Compound & Space group & Case & Method & Remark & Result & measured \\
\hline
HCoO2 & Cmcm, No. 63 & - & LDA & doubtful: the gap is so narrow that the bands may be crossed or inverted & computed band gap 0.02 eV & - \\
LuFe2O4 & R-3m, No. 166 & ferromagnetic (10-10) sheets with alternating magnetization & optB88-vdW & doubtful: the gap is so narrow that the bands may be crossed or inverted & computed smallest direct gap 0.173 eV & LuFe2O4 (R-3m): optical gap 0.5 eV (roughly, the onset of charge transfer from Fe²⁺ to Fe³⁺, at an unstated temperature, from optical transmittance, on a single crystal) \\
Nb3AsP2 & C2, No. 5 & (001) in-plane biaxial strain of +0.8% & r²SCAN & - & longest distance from P to its first shell of neighbours 2.602 Å; strain normal to the (001) plane -0.347 % & - \\
W4S5Se3 & Pm, No. 6 & Pm ordering, 40% unlike pairs & PBE+D3(BJ) & - & computed band gap 0.83 eV & - \\
WMo2N3 & P-3m1, No. 164 & [1-100] axis strained uniaxially by -3% & PBEsol & - & density of states within about 0.4 eV of the Fermi level 0.457 states/eV per atom; energy relative to the unstrained cell 15.83 meV/atom; uniaxial stress, positive in tension -17.18 GPa & - \\
Li5Mn2Ni5O12 & C2, No. 5 & - & PBE+U & - & formation energy -1.75 eV per atom & - \\
ZrCoBi & F-43m & +4.5% biaxial strain in the (110) plane & PBE & - & hole mass (harmonic mean over directions) 0.341 m_e; energy relative to the unstrained cell 47.00 meV/atom; mean in-plane stress, positive in tension 7.765 GPa & - \\
MnFe2Pt9 & P4/mmm & - & PET-OMat-S (machine-learned potential) & - & lowest optical phonon at the zone centre (negative if imaginary) 58.29 cm⁻¹ & - \\
LuAu2In & Fm-3m & +3% biaxial strain in the (001) plane & PBEsol & - & density of states within about 0.2 eV of the Fermi level 0.395 states/eV per atom; mean Fermi velocity 8.630 10⁵ m/s & - \\
InBi & Immm, No. 71 & - & PBEsol & - & density 9.277 g/cm³; mean distance to the nearest neighbour 3.103 Å; lattice constant a 3.267 Å; lattice constant b 5.716 Å; lattice constant c 6.206 Å; mean distance from the Bi site to its 8 nearest neighbours 3.239 Å & - \\
KLiTe2 & P63/mmc & at 6 GPa & AM05 & - & volume 27.8 Å³ per atom & - \\
high cristobalite (SiO2) & - & +3.6% uniaxial deformation along [001], cell otherwise fixed & PBE+D3(BJ) & - & energy relative to the unstrained cell 12.37 meV/atom; uniaxial stress, positive in tension 6.447 GPa & - \\
GeSi2N4 & Pm, No. 6 & [100] axis strained uniaxially by +1.5% & PBEsol & - & electron effective mass 0.41 electron masses & - \\
Ge5Sn7 & P3m1 & - & r²SCAN & - & volume 30.0 Å³ per atom & - \\
Pb6SSe3Te2 & P3m1, No. 156 & - & MACE-MPA-0 (machine-learned potential) & - & lowest optical phonon at the zone centre (negative if imaginary) 18.92 cm⁻¹ & - \\
Mg10GeBi & C2, No. 5 & external pressure of 3 GPa & PBE & - & volume 21.5 Å³ per atom & - \\
GaAl3P2As2 & Pm, No. 6 & (001) in-plane biaxial strain of +1% & GFN1-xTB (tight binding) & - & energy relative to the unstrained cell 1.772 meV/atom; mean in-plane stress, positive in tension 1.289 GPa & - \\
YGa2AlAs4 & Pm, No. 6 & - & LDA & - & mean distance from the As site to its first shell of neighbours 2.510 Å & - \\
pyrochlore La2Ti2O7 & Fd-3m & +1% biaxial strain in the (001) plane & HSE06 & - & computed smallest direct gap 4.356 eV & unstrained La2Ti2O7 (monoclinic perovskite, P21): band gap 3.8 eV \\
NbWS4 & P-6m2, No. 187 & external pressure of 1 GPa & PBE+D3(BJ) & - & density of states within about 0.2 eV of the Fermi level 0.422 states/eV per atom & - \\
Hg3S2Se & P3m1, No. 156 & external pressure of 2 GPa & PBE & without LO-TO splitting & highest zone-center phonon 267 cm⁻¹ & - \\
FeCoPt & Imm2, No. 44 & - & SevenNet-l3i5 (machine-learned potential) & doubtful: it relaxed to a cell whose proportions differ from the given one's by over 8%; without LO-TO splitting & highest zone-center phonon 243 cm⁻¹ & - \\
TaHf2 & Fd-3m, No. 227 & - & MACE-MPA-0 (machine-learned potential) & - & formation energy 0.52 eV per atom & - \\
PtSn3P2 & P1, No. 1 & (001) in-plane biaxial strain of -0.8% & PET-MAD-S 1.6 (machine-learned potential) & - & volume 22.8 Å³ per atom & - \\